rhombohedral graphite (carbon) by LDA -> V/N 8.6 Å3/atom [lab value: volume 8.74 Å³/atom (diffraction)]
carbon dioxide (Pna2₁, No. 33) by PBEsol -> V/N 7.5 Å3/atom [lab value: CO2 (Pa-3): volume 14.82 Å³/atom (150 K, diffraction)]
AlGaN₂ (R3m, No. 160) by r2SCAN -> V/N 10.9 Å3/atom
Ni₃PtSe₆ (R3, No. 146) by r2SCAN -> V/N 18.1 Å3/atom
Al₆P₂AsSb₃ (P3m1, No. 156) by PBEsol -> V/N 25.0 Å3/atom
C15 Cr₂Ta, uniaxial strain ∥ [111]: -1% by r2SCAN -> V/N 13.6 Å3/atom [lab value: unstrained Cr2Ta (P63/mmc): volume 14.11 Å³/atom (diffraction)]
Zn₃Ag (I4/mmm, No. 139) by r2SCAN -> V/N 14.8 Å3/atom
Al₂Ga₂InSb₅ (Imm2, No. 44) by MS-PBEl -> V/N 30.7 Å3/atom
hexagonal InFeO3 (P63/mmc) by HSE06 (remark: not the ground state) -> V/N 11.8 Å3/atom [lab value: volume 11.67 Å³/atom (296 K, diffraction)]
Zr5Al2 (C2/m), at 6 GPa by PBEsol -> V/N 19.2 Å3/atom
ZnCd₅SSe₅ (R3, No. 146) by PET-OMAD-S (machine-learned potential) -> V/N 26.5 Å3/atom
Ca2Co3Ag (R-3m) by MACE-MPA-0 (machine-learned potential) -> V/N 17.3 Å3/atom
Ca₂Ba₂SiGeTe₈ (Pm, No. 6) by r2SCAN -> V/N 35.7 Å3/atom
W₂InCsO₈ (P3̄m1, No. 164) by r2SCAN -> V/N 20.4 Å3/atom
AuCo₂Zr₂ (Immm, No. 71) by HSE06 (remark: doubtful: it relaxed to a cell whose proportions differ from the given one's by over 8%) -> V/N 17.2 Å3/atom
Nb2IrPt5 (I4/mmm) by r2SCAN -> V/N 15.5 Å3/atom
AlGaInAs₃ (C222₁, No. 20) by r2SCAN -> V/N 24.5 Å3/atom
Mg₄SeTe₃ (I4̄2m, No. 121) by HISS+SOC -> V/N 31.6 Å3/atom
MoTiSi (Ima2, No. 46) by r2SCAN -> V/N 14.8 Å3/atom
B2 LaIn by HSE06 -> V/N 30.5 Å3/atom
GaInCu₂Te₄ (I4̄, No. 82), biaxial ε∥ = +2.25%, (110) plane by PBEsol -> V/N 29.0 Å3/atom
α-cristobalite silicon(IV) oxide (P4₁2₁2, No. 92), uniaxial strain ∥ [001]: +3% by HSE06 -> V/N 15.7 Å3/atom [lab value: unstrained SiO2 (P41212): volume 14.27 Å³/atom (diffraction)]
MgHgZn2S4 (R3m), -2.4% biaxial strain in the (0001) plane by PBEsol -> V/N 20.8 Å3/atom
Al₂GaIn₂Sb₅ (R3m, No. 160), under 2 GPa by r2SCAN -> V/N 30.4 Å3/atom